Calculated properties

## A15 W
AM05 results
volume: 16 Å³/atom
measured: volume 16.42 Å³/atom (diffraction)

## Co2Si3 (P-3m1)
DFT (PBEsol) results
density of states within about 0.2 eV of the Fermi level: 0.309 states/eV per atom

## VNb intermetallic (No. 25)
PET-OMat-S (machine-learned potential) results
lowest optical phonon at the zone centre (negative if imaginary): 99.75 cm⁻¹

## SnSi4O9 (No. 5)
DFT (PBEsol) results
remark: doubtful
electron effective mass: 1.54 m_e

## Cs6AgAuSe2 (P-6m2)
HSE06 hybrid DFT results
volume: 61 Å³/atom

## C4N5Se3 (No. 2), +1% biaxial strain in the (001) plane
HSE03 results
theoretical band gap: 0.0 eV

## VZrS3Se (No. 6), +0.75% uniaxial strain along [010]
vdW-DF results
magnetic moment: 0.2 μB/atom

## C2H3P (No. 36), at 1.5 GPa
HSE06+D3 results
theoretical smallest direct gap: 4.240 eV

## Zr8C4N (P-4m2)
SevenNet-l3i5 (machine-learned potential) results
elastic constant C44: 70.86 GPa
Poisson's ratio (Hill average): 0.283
longitudinal speed of sound in a polycrystal: 6.656 km/s
transverse speed of sound in a polycrystal: 3.663 km/s
elastic Debye temperature: 482.0 K

## tantalum aluminum silicide (TaAlSi) (No. 11), +0.75% biaxial strain in the (010) plane
r2SCAN meta-GGA results
density of states within about 0.4 eV of the Fermi level: 0.340 states/eV per atom
energy relative to the unstrained cell: 1.052 meV/atom
mean in-plane stress, positive in tension: 1.635 GPa

## indium aluminum phosphide (InAl2P3) (No. 12), at 1.5 GPa
SCAN results
remark: doubtful
electron effective mass: 0.24 m_e

## Nb5RuGe2 (P-4m2)
MACE-MPA-0 (machine-learned potential) results
lowest optical phonon at the zone centre (negative if imaginary): 94.54 cm⁻¹